| crystal | space group | system | method | remark | result | observed |
|---|---|---|---|---|---|---|
| BeMg3Hg3S7 | R3m | - | DFT (LDA) | - | mean atomic volume 22 Å³ per atom | - |
| CsBaClI2 | Pmmm | - | PET-OMAD-S (machine-learned potential) | without LO-TO splitting | ω_max(Γ) 232 cm-1 | - |
| NiFe | R-3m | - | DFT (LDA) | - | ΔEf 0.0 eV atom⁻¹ | - |
| CuInSSe | I212121 | under biaxial strain of -1.5% in the (001) plane | MACE-MPA-0 (machine-learned potential) | - | mean atomic volume 23 Å³ per atom | - |
| ZrTiSn2Se8 | - | 2D sheet, keeping the ZrTiSn2S8 lattice | DFT-PBEsol | - | IP 5.3 eV | - |
| InAlN2 | P-6m2 | - | PET-OMat-S (machine-learned potential) | without LO-TO splitting | ω_max(Γ) 653 cm-1 | - |
| Sn5S7Se3 | P3m1 | P3m1 configuration, 20% heteroatomic pairs | WC | doubtful: it includes the strain energy of another functional's geometry | energy per atom referenced to the P3m1-ordered phase with 30% unlike pairs 0.373 meV per atom | - |
| MoGe | P6/mmm | - | PET-OMat-S (machine-learned potential) | - | mean atomic volume 18 Å³ per atom | - |
| rock-salt niobium carbide | - | - | DFT-PBE | - | average DOS within approximately ±0.2 eV of the Fermi level 0.362 states/eV per atom; mean Fermi velocity ⟨vF⟩ 8.183 10⁵ m/s | - |
| BaPbSn2O6 | P4/mmm | under biaxial strain of -1.6% in the (001) plane | HSE06@PBE | - | theoretical minimum direct band gap 3.315 eV | - |
| δ-NbNi3 | - | under biaxial strain of -3% in the (001) plane | DFT-PBE | - | longest center-to-vertex distance in the Nb coordination polyhedron 2.684 angstrom; ε⊥ (normal to the (001) plane) 2.958 % | - |
| WAl4 | I4/m | under biaxial strain of +2.4% in the (100) plane | DFT-PBE | - | c 3.672 angstrom | - |
| Fe4RhCo3 | P4/mmm | -1.2% biaxial strain in the (001) plane | DFT (LDA) | - | net magnetization 2.1 μB/atom | - |
| Ta2Ti2CN | Pm | - | DFT-PBE | - | mean atomic volume 13 Å³ per atom | - |
| Hf2Zr3N5 | I4/mmm | - | DFT-PBE | doubtful | average DOS within approximately ±0.2 eV of the Fermi level 0.322 states/eV per atom | - |
| InGaO3 | Cm | - | DFT (LDA) | doubtful | hole effective mass (harmonic mean over directions) 4.074 m0 | - |
| AgCo2Ni | Pmm2 | keeping the RhCo2Ni lattice | vdW-DF-C09 | - | theoretical energy gap 0.0 eV | - |
| AlBi2FeO6 | R3 | - | PET-OMat-S (machine-learned potential) | - | VRH shear modulus G 55.78 GPa; Hill-averaged Young's modulus 144.2 GPa; stiffness matrix element C11 244.0 GPa; stiffness matrix element C12 115.8 GPa; stiffness matrix element C13 46.12 GPa; stiffness matrix element C33 174.5 GPa | - |
| Hf3ZrO8 | Cmmm | pressurized to 7.5 GPa | PBE0@PBE | - | theoretical minimum direct band gap 6.191 eV | - |
| SnGeSi | P3m1 | under uniaxial strain of +1.2% in the [0001] direction | optB88-vdW | - | theoretical energy gap 0.0 eV | - |
| AlV2O4 | Fd-3m | Imma input geometry | DFT-PBEsol | not the ground state; doubtful | mean atomic volume 10 Å³ per atom | volume = 9.82 Å³/atom (diffraction) |
| ScCd2VO6 | Cmc21 | - | DFT-r2SCAN | - | largest on-site spin moment 0.000 Bohr magnetons | - |
| Cr2MnSb3 | P-3m1 | -1% biaxial strain in the (0001) plane | SevenNet-l3i5 (machine-learned potential) | - | strain energy 1.312 meV per atom; mean biaxial stress (tension positive) -1.018 GPa | - |
| ScAlIn2N4 | P2/m | under biaxial strain of -2% in the (001) plane | DFT-PBE | - | unit-cell parameter a 5.414 angstrom; lattice parameter b 3.138 angstrom; c 5.572 angstrom; ρ 6.627 g/cm^3; average nearest-neighbor distance ⟨dNN⟩ 2.180 angstrom; shortest In–X distance (X in the first shell) 2.249 angstrom | - |